Simulation summary

Cu1 Mo8 in I4/mmm, No. 139 by r2SCAN meta-GGA -> N(E) within ~0.2 eV of E_F 0.740 states/eV per atom, modulus of rigidity (Hill average) 84.09 GPa, Young's modulus (Voigt–Reuss–Hill average) 226.9 GPa, elastic stiffness c11 351.0 GPa, elastic stiffness c12 210.9 GPa, elastic stiffness c13 176.0 GPa
Pb3 Se4 Sn3 Te2 in C2/m, No. 12, +2.25% shear deformation between [010] and [001] by LAK -> computed VBM–CBM gap 0.00 eV
CsSrBi in P4/nmm, at 1 GPa by r2SCAN meta-GGA -> volume 47.7 Å3/atom
Al1 Po2 Tl1 in I4/mcm, No. 140, +4.5% biaxial strain in (001), no Poisson relaxation by HSEsol -> energy at which optical absorption first reaches 10 per micrometre 1.811 eV, reflectance (589 nm) 35.66 %, 589 nm refractive index 3.839, extinction coefficient at 589 nm 0.672, 193 nm refractive index 1.300, extinction coefficient at 193 nm 2.237
Ag3 Nb1 Se3 Te1 in R3m, No. 160 by HSE06+BSE -> binding energy of the first direct exciton 0.550 eV
BeMg2SeTe2 in Imm2, -1.2% biaxial strain in the (010) plane by PBEsol+SOC -> computed VBM–CBM gap 1.43 eV
Cu3 Mn1 Ni3 in I4mm, No. 107 by MACE-MPA-0 (machine-learned potential) -> modulus of rigidity (Hill average) 64.64 GPa, Young's modulus (Voigt–Reuss–Hill average) 170.0 GPa, elastic stiffness c11 247.7 GPa, elastic stiffness c12 55.47 GPa, elastic stiffness c13 140.6 GPa, elastic stiffness c33 229.2 GPa
Co4 Eu1 P3 in P4/mmm, No. 123 by PBEsol+SOC -> total magnetic moment per atom 0.85 Bohr magnetons per atom
Ga2 S1 Se1 in P2/m, No. 10 by HSE06 hybrid DFT (remark: doubtful: it includes the strain energy of another functional's geometry) -> formation energy from the elements -0.59 eV/atom
Co1 Fe5 Ge1 Mn1 in P2/m, No. 10, P2/m chemical order, 32% hetero-pairs by r2SCAN meta-GGA -> volume 12.0 Å3/atom
Pb6SSeTe4 in Cm, -3% biaxial strain in the (100) plane by GGA-PBEsol -> strain energy 26.24 meV atom⁻¹, mean in-plane stress (negative in compression) -4.803 GPa
Fe6 Ga6 Mn1 in Immm, No. 71 by GGA-PBEsol -> computed VBM–CBM gap 0.00 eV
In1 Rh1 U1 in P-62m, No. 189, under biaxial strain of +1.5% in the (0001) plane by r2SCAN meta-GGA -> computed VBM–CBM gap 0.00 eV
HfSnS4 in C2/m by TM -> directionally averaged hole effective mass (harmonic mean) 0.775 mₑ
Hg4SiGe3 in R3m, on the lattice of Sn4SiGe3 by WC -> N(E) within ~0.2 eV of E_F 0.318 states/eV per atom
Al2 Mo1 Ti3 in Cmmm, No. 65 by GGA-PBEsol -> volume 15.6 Å3/atom
Co1 Fe1 V8 Zn2 in I4/mmm, No. 139 by GGA-PBEsol -> formation energy from the elements 0.01 eV/atom
Al3 Fe1 Zr2 in P63/mmc, No. 194 by HSE06 hybrid DFT (remark: not the ground state; doubtful) -> maximum local spin moment 3.194 μB
bismuthinite (bismuth sulfide), +3% biaxial strain in (100), no Poisson relaxation by rev-vdW-DF2 -> electron effective mass 0.41 mₑ; vs lab value: Bi2S3 (Pnma): electron mass = 0.76 m_e (polycrystal, 3.4e+19 carriers per cm³, 295 K)
AlNbCN in P-6m2 by PET-MAD-S 1.6 (machine-learned potential) -> modulus of rigidity (Hill average) 154.3 GPa, Young's modulus (Voigt–Reuss–Hill average) 381.7 GPa, elastic stiffness c11 475.5 GPa, elastic stiffness c12 152.4 GPa, elastic stiffness c13 90.70 GPa, elastic stiffness c33 556.4 GPa
Co1 Mg2 Sn1 in P63/mmc, No. 194, +1% biaxial strain in (0001), no Poisson relaxation by MVS -> N(E) within ~0.2 eV of E_F 0.575 states/eV per atom
CrRh2Te4 in C2/m by GGA-PBEsol -> N(E) within ~0.2 eV of E_F 0.663 states/eV per atom, spin polarisation near the Fermi level 0.72 %, maximum local spin moment 2.826 μB
C3 Si2 in Imm2, No. 44, at a pressure of 1 GPa by GFN1-xTB (tight binding) -> volume 10.4 Å3/atom
La1 Se2 Tl1 in R-3m, No. 166 by mBJ (remark: doubtful) -> electron effective mass 4.10 mₑ